Calculations on a 2D sheet of rhombohedral Bi2Se3 in R-3m (1-layer slab) with r2SCAN+D3(BJ) yield a calculated band gap of 1.23 eV. In the lab, Bi2Se3 (tetradymite-type layered, R-3m) shows an optical gap of 0.58 eV (few layers, film, 4 layers, optical absorption). With AM05, we obtain for ordered Zr0.5Ti0.5VSi4 in C222 a calculated band gap of 0.00 eV. Calculations on a (10-10) slab of layered hexagonal AlN in P63/mmc (film 11.4 angstroms in thickness) with PBEsol+D3(BJ) yield a calculated band gap of 1.92 eV. When bulk AlN (phase not stated) is measured, the band gap is 6.2 eV (extrapolated to 0 K, Varshni fit). Calculations on a sheet of 4H-SnS2 in P63mc (4 layers) with LDA (VWN) yield a calculated band gap of 1.22 eV. As measured, bulk SnS2 (4-layer polytype, P63mc) has a band gap of 2.22 eV (optical absorption).